Computed values

Formula  Space group  System  Theory  Remark  Volume [Å³/atom]  experimental value
Rh3In  No. 221  -  PET-OMat-S (machine-learned potential)  -  15.5  -
MoRu5  No. 189  -  PET-OMAD-S (machine-learned potential)  -  13.6  -
ZrTi3N4  I4/mmm  -  PET-MAD-S 1.6 (machine-learned potential)  -  10.3  -
BaSrAsI  No. 160  +1.6% biaxial strain in the (11-20) plane  DFT (PBEsol)  -  38.4  -
AuPdSb  F-43m  -  HSE06 hybrid DFT  -  21.2  -
PdAl  No. 166  -  HSE06 hybrid DFT  -  14.2  -
ordered Ti5Al0.5Ga0.5  No. 12  -  TM  -  16.5  -
Sc2AlGa  Fm-3m  -  DFT (PBEsol)  -  18.4  -
TlScF6  No. 148  at 10 GPa  DFT-LDA  -  11.6  -
Mg2Zn2SeS3  C2  -  r2SCAN meta-GGA  -  21.9  -
B3AlP3As  Pmm2  -  HSE06 hybrid DFT  -  14.0  -
CsCl-type NiAl  -  -2% uniaxial strain along [110]  HSE06 hybrid DFT  -  11.7  unstrained NiAl (Pm-3m): volume 11.96 Å³/atom (diffraction)
GaAl2N3  No. 71  at 6 GPa  r2SCAN meta-GGA  -  8.4  -
LaPdGa2Si  No. 44  -  r2SCAN+SOC  -  19.0  -
BiAsTe  C2/m  at 1 GPa  r2SCAN+D3(BJ)  -  30.6  -
Mg3Mn2HgSe6  No. 156  -  MACE-MPA-0 (machine-learned potential)  not the ground state  27.5  -
PbSi3CGe3  No. 25  +2.4% biaxial strain in the (100) plane  HSE06 hybrid DFT  -  21.0  -
Ge4SnS3Se2  No. 44  -  HSE06 hybrid DFT  -  22.8  -
NiAgC4N4  No. 63  -  r2SCAN+rVV10  -  15.8  -
BiGaSeO6  No. 149  -  DFT (PBEsol)  -  12.0  -
YScIn2N4  No. 139  -  HSE06 hybrid DFT  -  12.8  -
TiNiCuAl  F-43m  +0.5% biaxial strain in the (001) plane  MACE-MPA-0 (machine-learned potential)  -  13.3  -
Ti4Co7Ni  No. 10  -  HSE06 hybrid DFT  -  11.8  -
TaNiSi  No. 216  -  r2SCAN meta-GGA  -  14.9  -